MACE-MPA-0 (machine-learned potential) predicts that Cd4S3Se (I4/mmm) (-2% uniaxial strain parallel to [100]) has a mean atomic volume of 21.4 A^3/atom.
DFT (PBEsol) predicts that Zr2CrAu (Fm-3m) has a mean atomic volume of 17.8 A^3/atom.
DFT (PBEsol) gives Ir6Zn3ZrAl2 (Immm) ((100)-plane biaxial strain: -1.5%) a mean atomic volume of 13.8 A^3/atom.
DFT (r2SCAN) gives Cu2CdPbS2Se2 (Fmm2) a mean atomic volume of 23.7 A^3/atom.
DFT (r2SCAN) predicts that SnCd4Se5 (I-4) ((001)-plane biaxial strain: +3%) has a mean atomic volume of 30.8 A^3/atom.
DFT (PBEsol) predicts that Ca4S3Se (Pm-3m) has a mean atomic volume of 23.1 A^3/atom.
In the lab, Li2O (Fm-3m) shows a volume of 8.22 Å³/atom (diffraction). rigid-ion Morse (force field) predicts that antifluorite Li2O has a mean atomic volume of 8.2 A^3/atom.
Experiment gives HfPdSn (F-43m) at ambient pressure a volume of 20.83 Å³/atom (diffraction). BEEF-vdW gives half-Heusler HfPdSn (under an applied pressure of 1 GPa) a mean atomic volume of 21.5 A^3/atom.
DFT (PBEsol) predicts that BeCd4Se2Te3 (Cm) has a mean atomic volume of 28.9 A^3/atom.
hybrid DFT (HSE06) predicts that In4AlN5 (Imm2) (+2.4% uniaxial strain along [010]) has a mean atomic volume of 14.4 A^3/atom.
PBEsol+D3(BJ) predicts that GaAlAs2 (P3m1) ((0001)-plane biaxial strain: +0.5%) has a mean atomic volume of 22.5 A^3/atom.
PET-OMat-S (machine-learned potential) gives Ba4AsBr2Cl3 (Imm2) a mean atomic volume of 39.6 A^3/atom.